Calculated properties

Task: estimate the GGA-PBE result for Cu₃SbP₂Cl₂ [Fmm2].
Answer: volume 21 Å³ per atom

Task: estimate the PET-OMat-S (machine-learned potential) result for CoRuAl₂ [P4/mmm] (remark: without LO-TO splitting).
Answer: highest zone-center phonon 365 cm⁻¹

Q: What does PBE0 give for In3PAs2 [I-4m2]?
A: The theoretical band gap is 1.4 eV.
As measured, In3PAs2 (alloy, F-43m) has a band gap of 0.7 eV (0 K, transmission edge and photoluminescence).

Task: estimate the GGA-PBEsol result for a two-dimensional structure of CdZnCl₄ (with the lattice vectors of MgZnCl₄).
Answer: ionization energy 7.6 eV

Task: estimate the SevenNet-0 (machine-learned potential) result for In₂FeAlO₆ [C2/m].
Answer: lowest optical phonon at the zone centre (negative if imaginary) -198.4 cm⁻¹

Task: estimate the MACE-MPA-0 (machine-learned potential) result for MgHgIn₄S₈ [F4̄3m] (under biaxial strain of +4.5% in the (110) plane).
Answer: energy relative to the unstrained cell 29.59 meV/atom and mean in-plane stress, positive in tension 4.339 GPa

Q: What does GGA-PBEsol give for SnO2 [P6222]?
A: The theoretical band gap is 1.7 eV.
As measured, SnO2 (rutile, P42/mnm) has a band gap of 3.7 eV (0 K).

Q: What does SevenNet-0 (machine-learned potential) give for In₃Au₂AlSb₆ [C222] (remark: without LO-TO splitting)?
A: The highest zone-center phonon is 274 cm⁻¹.

Task: estimate the PET-OMat-S (machine-learned potential) result for La₂NAs [P3m1].
Answer: volume 29 Å³ per atom

Task: estimate the GGA-PBE result for Mg₃Cd₂O₅ [Immm] (+3% (001) biaxial strain, out-of-plane dimension fixed).
Answer: hole mass (harmonic mean over directions) 1.671 m_e

Q: What does LDA give for Ba₂TiTaO₆ [P4/mmm]?
A: The density is 7.780 g/cm³, the mean distance to the nearest neighbour is 2.146 Å, the lattice constant a is 3.998 Å and the mean distance from the Ti site to its 6 nearest neighbours is 2.005 Å.

Q: What does MACE-MPA-0 (machine-learned potential) give for ZrCo₆Ge₃Si₃ [P6̄m2] (+1.6% strain applied along the [11̄00] axis)?
A: The volume is 13 Å³ per atom.